Computed values

[HSE06@PBE] B3NP2 in Imm2: calculated band gap = 1.47 eV
[DFT (PBEsol)] Pb2HfRuO6 in I4/m, under biaxial strain of +1.2% in the (110) plane: volume = 13.1 Å³/atom
[r2SCAN+rVV10] Pb2AlTaO6 in P4/mmm (remark: doubtful: it includes the strain energy of another functional's geometry): formation energy = -2.52 eV/atom
[TPSS] pyrochlore Cd2Sb2O7 (remark: doubtful: it includes the strain energy of another functional's geometry): formation energy = -1.41 eV/atom
[PBE+D3] Sb2S3 in C2/m: volume = 25.3 Å³/atom; vs experimental value: Sb2S3 (Pnma): volume = 24.25 Å³/atom (173 K, diffraction)
[DFT (PBE)] Pd5SiSn in R3m: volume = 16.8 Å³/atom
[EAM (force field)] MgPb in Pmma, under biaxial strain of +1.5% in the (001) plane (remark: doubtful: it relaxed to a cell whose proportions differ from the given one's by over 8%): lowest optical phonon at the zone centre (negative if imaginary) = 40.05 cm⁻¹
[DFT (PBEsol)] LiAuSn2 in P-3m1, -1.5% [0001] uniaxial strain: density of states within about 0.2 eV of the Fermi level = 0.350 states/eV per atom, mean Fermi velocity = 9.938 10⁵ m/s, uniaxial stress, positive in tension = -0.962 GPa
[DFT (PBE)] PbGeSi2O8 in Pm: formation energy = -1.76 eV/atom
[r2SCAN meta-GGA] Rb2PbClF6 in Fm-3m, at the lattice parameters of Cs2PbClF6: mean distance to the nearest neighbour = 2.420 Å, mean distance from the Rb site to its 12 nearest neighbours = 3.438 Å
[GFN1-xTB (tight binding)] Y3Si6N11 in P4bm (remark: doubtful): hole mass (harmonic mean over directions) = 4.459 m_e
[WC] CaCdAsI in Pmm2 (remark: without LO-TO splitting): highest zone-center phonon frequency = 248 cm-1
[rev-vdW-DF2] CdSnF4 in R-3m: volume = 14.9 Å³/atom
[MACE-MPA-0 (machine-learned potential)] GaB6P7 in R3m: volume = 12.6 Å³/atom
[WC] Al4SbN3 in Cm, at the lattice parameters of Al4AsN3: density of states within about 0.2 eV of the Fermi level = 0.150 states/eV per atom
[r2SCAN meta-GGA] TaMoSe4, ultrathin sheet, uniaxial ΔL/L0 = +1% along the in-plane direction orthogonal to a shortest lattice vector: work function = 5.61 eV
[r2SCAN+rVV10] AgInAsCl in P3m1, under biaxial strain of -1% in the (0001) plane: energy relative to the unstrained cell = 1.390 meV/atom, mean in-plane stress, positive in tension = -0.862 GPa
[SevenNet-0 (machine-learned potential)] KCuNbN2 in P-4m2: lowest optical phonon at the zone centre (negative if imaginary) = -51.73 cm⁻¹
[WC] MgGeN2 in P3m1, +3% [0001] uniaxial strain: calculated band gap = 0.23 eV; vs experimental value: MgGeN2 (Pna21): band gap = 4.28 eV (film, optical transmittance)
[PBE+U] Ni3Nb2O8 in C2/c: lattice constant a = 9.689 Å, lattice constant b = 6.648 Å, lattice constant c = 9.539 Å, β of the conventional cell = 107.7 °
[PBE+D3(BJ)] SnSSe in P3m1: elastic constant C33 = 30.65 GPa, elastic constant C44 = 11.18 GPa
[SevenNet-0 (machine-learned potential)] TiW3 in Cmmm: formation energy = -0.09 eV/atom
[DFT (PBE)] MoNb2N3 in P-62m: density = 8.532 g/cm³, mean distance to the nearest neighbour = 2.187 Å, lattice constant a = 5.128 Å, lattice constant c = 5.534 Å, mean distance from the Mo site to its 6 nearest neighbours = 2.179 Å
[DFT (PBEsol)] MoAg in P4/mmm: lattice constant a = 2.642 Å, lattice constant c = 4.496 Å, density = 10.78 g/cm³, mean distance to the nearest neighbour = 2.642 Å, shortest distance from Mo to its first shell of neighbours = 2.642 Å, longest distance from Mo to its first shell of neighbours = 2.923 Å
[PBE+U] CaPrMnO4 in Aem2: lattice constant a = 5.583 Å, lattice constant b = 5.402 Å, lattice constant c = 12.29 Å
[DFT (PBEsol)] Fe6PtAu in P4/mmm, -0.75% [110] uniaxial strain: net magnetic moment = 2.01 μB/atom
[DFT (PBE)] RuGe in P213, at the lattice parameters of RuSi: bulk modulus = 284 GPa
[r2SCAN meta-GGA] GeSb2S2Te2, ultrathin sheet, under an in-plane biaxial strain of -0.8%: hole mass (harmonic mean over directions) = 2.933 m_e
[DFT (PBEsol)] W2MoO9 in Cmmm, +2% [010] uniaxial strain: calculated band gap = 0.22 eV
[PBE+U] NiVAlO4 in Imma: lattice constant a = 5.780 Å, lattice constant b = 6.049 Å, lattice constant c = 8.345 Å
[MACE-MPA-0 (machine-learned potential)] CrFeAs2 in P-3m1, +0.5% biaxial strain in the (0001) plane (remark: doubtful: it relaxed to a cell whose proportions differ from the given one's by over 8%): energy relative to the unstrained cell = 0.124 meV/atom, mean in-plane stress, positive in tension = 0.259 GPa
[DFT (PBEsol)] Na6SiWO8 in P2, +1% biaxial strain in the (100) plane (remark: doubtful): mean electron effective mass = 3.57 m_e